First-principles data

Cu1 Lu1 O2 in #166 / r2SCAN / Voigt–Reuss–Hill shear modulus: 38.31 GPa / VRH-averaged elastic modulus E: 105.0 GPa / single-crystal elastic constant C11: 196.3 GPa / single-crystal elastic constant C12: 67.26 GPa / single-crystal elastic constant C13: 102.5 GPa
F6 Hf1 Nb1 in #225, biaxially strained by -1% in the (111) plane / r2SCAN-L / calculated electronic band gap: 0.00 eV
Pu in #225 / OFR2 (remark: not the ground state) / calculated electronic band gap: 0.00 eV; vs measured: Pu (phase not stated): band gap 0 eV (metallic, no gap)
SrTaO3 in I4/mcm / MS0 / calculated electronic band gap: 0.00 eV
Au2 In1 Sb1 in #6 / PBEsol / volume per atom: 21.4 Å^3/atom
C18H19Br2FeN6O3S2 in #9 / r2SCAN+rVV10 / wavenumber of the lowest-lying optical phonon at the Brillouin zone centre (negative if imaginary): 18.42 1/cm
Ag1 As3 C4 in #46 / r2SCAN+rVV10 / density of states within about 0.4 eV of the Fermi energy: 0.244 states/eV per atom
C10H4N2S2 in #14, biaxially strained by +1% in the (010) plane / HSE06+D3(BJ) / volume per atom: 12.4 Å^3/atom; vs measured: unstrained C10H4N2S2 (P21/c): volume 12.86 Å³/atom (293 K, diffraction)